Computed values

- InGeGaTe3 in C2: DFT (LDA) average volume per atom 26.1 Å^3/atom
- B<sub>3</sub>PAsSb in P3m1, +1.6% uniaxial strain along [0001]: DFT-PBEsol average volume per atom 14.5 Å^3/atom
- kesterite Ag2ZnGeS4 in I-4: DFT (LDA) average volume per atom 20.3 Å^3/atom
- Mo<sub>3</sub>Ru intermetallic in Pm-3n: OFR2 average volume per atom 15.1 Å^3/atom
- lutetium tantalum oxide LuTaO<sub>4</sub> in P2/c: r2SCAN+D3(BJ) average volume per atom 11.8 Å^3/atom; vs measured: volume 11.92 Å³/atom (diffraction)
- ScAg<sub>2</sub>Ga intermetallic in P4/mmm: DFT-PBEsol average volume per atom 17.9 Å^3/atom
- LiO2Cl in Cmcm, at 2 GPa: r2SCAN+D3(BJ) average volume per atom 12.6 Å^3/atom; vs measured: LiO2Cl (P42/ncm) at ambient pressure: volume 14.35 Å³/atom (293 K, diffraction)
- yttrium copper tin sulfide YCuSnS3 in Ama2: DFT-r2SCAN average volume per atom 22.1 Å^3/atom
- CaBaTi2O6 in Amm2: DFT (LDA) average volume per atom 12.0 Å^3/atom
- hafnium platinum sulfide HfPtS<sub>4</sub> in P-3m1, +1% biaxial strain in the (0001) plane: HSE06+D3 average volume per atom 20.9 Å^3/atom
- TiPdGe in P-62m: PET-OMat-S (machine-learned potential) average volume per atom 15.9 Å^3/atom; vs measured: volume 15.52 Å³/atom (293 K, diffraction)
- GaAl2B2As5 in Imm2: DFT (LDA) average volume per atom 18.4 Å^3/atom
- AgAuIn2 in P4/mmm, at 10 GPa: HSE12 average volume per atom 18.7 Å^3/atom
- In4PAs2Sb in R3m: MACE-MPA-0 (machine-learned potential) average volume per atom 30.4 Å^3/atom
- silver thallium gallium fluoride AgTl<sub>2</sub>GaF<sub>6</sub> in P-3m1: DFT-PBEsol average volume per atom 18.5 Å^3/atom
- SrHgSn in P63mc: r2SCAN+rVV10+SOC average volume per atom 28.3 Å^3/atom